First-principles data

formula  space group  case  functional  ionization potential [eV]  experiment
SrHfN$_2$(001)  P4/nmm, #129  -  r2SCAN+rVV10  2.69  -
1T-zirconium(IV) selenide(0001)  P$\bar{3}$m1, #164  -  r2SCAN+D4  5.97  ZrSe2 (P-3m1): ionisation energy = 6.12 eV (single crystal, (001) face, photoemission)
Zn$_4$TeSe$_3$(102)  I$\bar{4}$2m, #121  -  r²SCAN  5.79  -
La$_3$In$_2$Ga$_3$O$_{12}$(110)  Ia$\bar{3}$d, #230  -  r²SCAN  5.64  -
ZnNiSi$_2$O$_6$(010)  C2/c, #15  -  r2SCAN+U  7.20  -
K$_4$CdP$_2$(0001)  R$\bar{3}$m, #166  -  r²SCAN  2.60  -
SrO2  Immm  (110) surface  r²SCAN  4.15  -
indium oxide hydroxide(110)  Pmn2$_1$, #31  -  r2SCAN+rVV10  6.79  -
Bi$_4$O$_7$(110)  P$\bar{1}$, #2  -  r2SCAN+rVV10  5.14  -
BaAg$_4$Te$_3$(130)  Cmcm, #63  -  r2SCAN+rVV10  4.34  -
ZrVO$_4$(010)  P2/c, #13  -  r²SCAN  5.72  -
Mg$_2$SCl$_2$(0001)  P$\bar{3}$m1, #164  -  r²SCAN  7.10  -
ilmenite magnesium metastannate(0001)  -  -  r2SCAN+rVV10  6.21  -
orthorhombic tungsten(VI) fluoride(010)  -  -  r2SCAN+rVV10  11.08  -
silicon monotelluride(010)  Cmc2$_1$, #36  -  r2SCAN+D4  4.67  -
PdSnSe$_2$(100)  Imma, #74  -  r2SCAN+rVV10  4.85  -